DFT results

compound; symmetry; case; method; remark; result; observed
orthorhombic Ga₄Nb₃Ti; Pmm2; +1% (001) biaxial strain; PET-MAD-S 1.6 (machine-learned potential); -; "strain energy per atom 2.741 meV/atom; avg. in-plane stress (+ = tension) 2.692 GPa"; -
tetragonal Ag₂NiPd₉; P4/mmm; -1% (001) biaxial strain; r²SCAN; doubtful; volume per atom 14.9 A^3/atom; -
tetragonal W₅Nb₄; I4/mmm; -; r2SCAN+D3(BJ)+SOC; -; density of electronic states g(E) within roughly 0.2 eV on either side of the Fermi level 0.564 states/eV per atom; -
monoclinic C₅Ge₄Si₇; Pm; -; N12; doubtful: it includes the strain energy of another functional's geometry; formation energy 0.50 eV per atom; -
Ce2Se2BrCl; P-4m2; -2% uniaxial strain along [001]; PBEsol+SOC; -; "density of electronic states g(E) within roughly 0.2 eV on either side of the Fermi level 2.793 states/eV per atom; largest local spin magnetic moment μ_spin 0.861 μB; magnitude of the largest atomic orbital magnetic moment 1.077 μB"; -
15R-SiC; R3m; -; GGA-PBEsol; -; hole effective mass mh* harmonically averaged over directions 0.616 m₀; SiC (6H, P63mc): hole mass 1 m_e (p-type, Hall measurements)
monoclinic NbTaIn₂O₈; P2; -; PET-MAD-S 1.6 (machine-learned potential); -; volume per atom 12.0 A^3/atom; -
cubic In₃Np; Pm3̄m; -; optPBE-vdW; -; largest local spin magnetic moment μ_spin 4.068 μB; ordered moment 1.5 μB (for Np, 4 K, Mössbauer spectroscopy)
monoclinic IrHfSr₂O₆; C2/m; external pressure of 10 GPa; WC; -; calculated band gap Eg 0.00 eV; -
tetragonal InRh₂Cr; I4/mmm; -; DFT-LDA; -; volume per atom 14.3 A^3/atom; -
ZrS2; R-3m; -; rev-vdW-DF2; -; "Hill-averaged shear modulus GH 17.79 GPa; E_VRH 45.82 GPa; stiffness matrix element C11 131.4 GPa; stiffness matrix element C12 27.14 GPa; stiffness matrix element C13 10.40 GPa"; -
monoclinic Cd₂Mg₂S₂TeSe; Pm; -; SOGGA11-X; -; "calculated smallest direct gap 3.904 eV; median ħω of optical transitions 8.418 eV"; -